First-principles data

At the DFT-LDA level, orthorhombic ZrFe$_{3}$Co$_{2}$ (Imm2) shows a volume of 11.9 Å3/atom. According to MS1, CsClF6 (R-3) has a volume of 18.1 Å3/atom. At the r2SCAN meta-GGA level, monoclinic InBiO$_{4}$ (P2/c) shows a volume of 13.1 Å3/atom. At the PET-OMAD-S (machine-learned potential) level, monoclinic Zr$_{4}$Pt$_{4}$PbGeSn$_{2}$ (Cm) shows a volume of 20.9 Å3/atom. According to r2SCAN meta-GGA, tetragonal AgNbO$_{3}$ (P4mm) has a volume of 12.5 Å3/atom. Experimentally, AgNbO3 (Pbcm) has a volume of 12.15 Å³/atom (292 K, diffraction). According to BLYP, RuPtCuAl3 (Amm2) has a volume of 15.0 Å3/atom. At the r2SCAN meta-GGA level, trigonal La$_{2}$CF$_{2}$ (P-3m1) shows a volume of 18.2 Å3/atom. At the DFT-LDA level, monoclinic ordered Sn$_{0.25}$Si$_{0.75}$ (Cm) shows a volume of 22.5 Å3/atom. According to r2SCAN meta-GGA, hexagonal TaAl (P6$_{3}$/mmc) has a volume of 17.0 Å3/atom. According to HSE06 hybrid DFT, orthorhombic CoPdAgIn (Pmmm) has a volume of 16.5 Å3/atom. According to r2SCAN+rVV10+SOC, monoclinic RbKCaSnO$_{4}$ (P2/m) ((001)-plane biaxial strain: -3%) has a volume of 14.5 Å3/atom. At the r2SCANh level, tetragonal ordered In$_{0.4}$Al$_{0.6}$As (I-4m2) (at a pressure of 1 GPa) shows a volume of 24.5 Å3/atom.